Computed values

compound & symmetry & functional & bulk modulus by the RPA [GPa] & experimental value \\
\hline
Mg$_{4}$CdS$_{5}$ & I-4m2 & the RPA on the bulk modulus (on r2SCAN's orbitals) & 62 & - \\
corundum-type In2O3 & R-3c & the RPA on the bulk modulus (on r2SCAN's orbitals) & 177 & bulk modulus 176 GPa (powder, room-temperature X-ray diffraction in a diamond anvil cell) \\
Cd$_{5}$SeS$_{4}$ & R3m & the RPA on the bulk modulus (on r2SCAN's orbitals) & 62 & - \\
Ni3CuCd4Zn4 & Pm & the RPA on the bulk modulus (on r2SCAN's orbitals) & 106 & - \\
C14 CeOs$_{2}$ & - & the RPA on the bulk modulus (on r2SCAN's orbitals) & 223 & - \\
Nb$_{6}$BiSb & Pm-3 & the RPA on the bulk modulus (on r2SCAN's orbitals) & 175 & - \\
tetragonal TlInTe2 & I4/mcm & the RPA on the bulk modulus (on r2SCAN's orbitals) & 26 & bulk modulus 19.4 GPa (tetragonal TlSe-type (B37), powder, high-pressure synchrotron XRD) \\
Rb$_{2}$HfTaTe$_{6}$ & Fm-3m & the RPA on the bulk modulus (on r2SCAN's orbitals) & 49 & - \\
rock-salt NbC & Fm-3m & the RPA on the bulk modulus (on r2SCAN's orbitals) & 311 & bulk modulus 300 GPa (ultrasonic) \\
Ni4AgZn4Al & P4/m & the RPA on the bulk modulus (on r2SCAN's orbitals) & 134 & - \\
phenacite-type Ge$_{3}$N$_{4}$ & - & the RPA on the bulk modulus (on r2SCAN's orbitals) & 202 & bulk modulus 218 GPa (β) \\